scheelite-type barium molybdate in I41/a | PBEsol+U | computed largest energy gap near the Fermi level 4.348 eV | computed HOMO-LUMO energy gap ΔEHL 4.348 eV; vs lab value: optical gap 4.3 eV (scheelite, powder, solid-state synthesis at 900 C, crystallite size 154 nm, UV-Vis absorption)
Hg6SSe5 in C2, Sb_Se (site 2 of 3), site fraction 1/15 | vdW-DF2 | computed largest energy gap near the Fermi level 0.451 eV | computed HOMO-LUMO energy gap ΔEHL 0.000 eV
rubidium hydrosulfide in Cmcm, neutral H_i, 24-site supercell | hybrid DFT (HSE06) | computed largest energy gap near the Fermi level 2.086 eV | computed HOMO-LUMO energy gap ΔEHL 1.737 eV | total spin magnetic moment of the cell 1 μB | maximum atom-resolved spin moment 0.490 μB
strontium hydride iodide in P4/nmm, Br_I, 12.5% Br substitution | HSE03+SOC | computed largest energy gap near the Fermi level 4.010 eV | computed HOMO-LUMO energy gap ΔEHL 4.010 eV
ordered Hf0.25Ti0.75O2 in Cm | hybrid DFT (HSE06) | computed largest energy gap near the Fermi level 3.785 eV | computed HOMO-LUMO energy gap ΔEHL 3.785 eV
TiPtS3Se in Cm | DFT (LDA) | computed largest energy gap near the Fermi level 0.203 eV | computed HOMO-LUMO energy gap ΔEHL 0.203 eV
InAl2N2P in Cm | hybrid DFT (HSE06) | computed largest energy gap near the Fermi level 0.989 eV | computed HOMO-LUMO energy gap ΔEHL 0.989 eV
In4P2AsSb in P-4m2, neutral P-on-Sb antisite, 32-atom cell | hybrid DFT (HSE06) | computed largest energy gap near the Fermi level 0.449 eV | computed HOMO-LUMO energy gap ΔEHL 0.449 eV
AuBiO2 in C2/m, neutral V_Au (site 2 of 2), 32-site supercell | hybrid DFT (HSE06) | computed largest energy gap near the Fermi level 2.115 eV | computed HOMO-LUMO energy gap ΔEHL 0.000 eV
Sc2GaAlN4 in Pm | DD-r2SCANH | computed largest energy gap near the Fermi level 4.265 eV | computed HOMO-LUMO energy gap ΔEHL 4.265 eV
In2Ga5Sb7 in Cm, Te_Sb (site 1 of 7), 7.14% Te substitution | hybrid DFT (HSE06) | computed largest energy gap near the Fermi level 0.326 eV | computed HOMO-LUMO energy gap ΔEHL 0.000 eV
magnesium acetylide in P42/mnm, Ir_Mg, site fraction 1/16 | DFT (LDA) (remark: doubtful) | computed largest energy gap near the Fermi level 0.872 eV
Rb3SbF6 in R3, Sn_Sb, site fraction 1/4 | vdW-DF2 | computed largest energy gap near the Fermi level 1.945 eV | computed HOMO-LUMO energy gap ΔEHL 0.174 eV
K3ReC4N4O2 in P-1, neutral V_O, 28-site supercell | DD-r2SCANH | computed largest energy gap near the Fermi level 4.006 eV | computed HOMO-LUMO energy gap ΔEHL 4.006 eV | total spin magnetic moment of the cell 2 μB
BaAgAuS2 in C2/m | TASK | computed largest energy gap near the Fermi level 1.632 eV | computed HOMO-LUMO energy gap ΔEHL 1.632 eV
La2NbO5 in I4/m | DD-r2SCANH | computed largest energy gap near the Fermi level 3.121 eV | computed HOMO-LUMO energy gap ΔEHL 3.121 eV
SrLaCuTe3 in P-1, neutral La_Sr, 36-site supercell | DFT (r2SCAN) | computed largest energy gap near the Fermi level 0.617 eV | computed HOMO-LUMO energy gap ΔEHL 0.000 eV
ordered Sr0.5Ca0.5TiO3 in Pmc21, S_O (site 4 of 4), site fraction 1/24 | GW (G0W0@PBEsol) | computed largest energy gap near the Fermi level 4.217 eV | computed HOMO-LUMO energy gap ΔEHL 4.217 eV
LiNbO2 in P63/mmc | r2SCAN-L | computed largest energy gap near the Fermi level 1.718 eV | computed HOMO-LUMO energy gap ΔEHL 1.718 eV
V2Pt3S3Se7, neutral Va_Se (site 6 of 7) in a sheet, 30-site supercell | hybrid DFT (HSE06) | computed largest energy gap near the Fermi level 0.543 eV | computed HOMO-LUMO energy gap ΔEHL 0.543 eV | total spin magnetic moment of the cell 4 μB | maximum atom-resolved spin moment 1.349 μB
strontium orthostannate in Cmce | optPBE-vdW | computed largest energy gap near the Fermi level 3.147 eV | computed HOMO-LUMO energy gap ΔEHL 3.147 eV; vs lab value: optical gap 4.6 eV (roughly, at an unstated temperature, by optical absorption)
Be2HgZn3Te6 in Cm, Cl substituting for Te (site 6 of 6), 1 in 18 | r2SCAN+SOC | computed largest energy gap near the Fermi level 1.014 eV | computed HOMO-LUMO energy gap ΔEHL 0.000 eV
KInBr3 in P-3, Rb substituting for K (9-fold site), 1 in 8 | DD-r2SCANH | computed largest energy gap near the Fermi level 4.761 eV | computed HOMO-LUMO energy gap ΔEHL 4.761 eV
silicon in P21/m | hybrid DFT (HSE06) | computed largest energy gap near the Fermi level 1.356 eV | computed HOMO-LUMO energy gap ΔEHL 1.356 eV; vs lab value: Si (diamond cubic, Fd-3m): band gap 1.1 eV